Computed values

Compound & Symmetry & System & Theory & Remark & Result & measured \\
\hline
Ge$_{5}$SSe$_{3}$Te & R3m, No. 160 & at 8 GPa & SevenNet-l3i5 (machine-learned potential) & - & V/N 21 Å³/atom & - \\
C$_{30}$H$_{10}$F$_{6}$N$_{2}$O$_{4}$S$_{2}$ & P2$_{1}$/c, No. 14 & at 4 GPa & rVV10 & doubtful: the cell isn't fully relaxed; without LO-TO splitting & highest phonon wavenumber at q = 0 (without LO–TO splitting) 3215 cm^-1 & - \\
Fe$_{2}$PtNi$_{5}$ & Cmmm, No. 65 & +1% biaxial strain in the (001) plane & CHGNet 0.3.0 (machine-learned potential) & - & E(ε) − E(0) 0.625 meV per atom; mean in-plane normal stress in the tension-positive convention 0.851 GPa & - \\
Tl$_{3}$AsS$_{3}$ & R3m, No. 160 & -1.6% biaxial strain in the (0001) plane & PBEsol & - & V/N 25 Å³/atom & unstrained Tl3AsS3 (R3m): volume 26.41 Å³/atom (diffraction) \\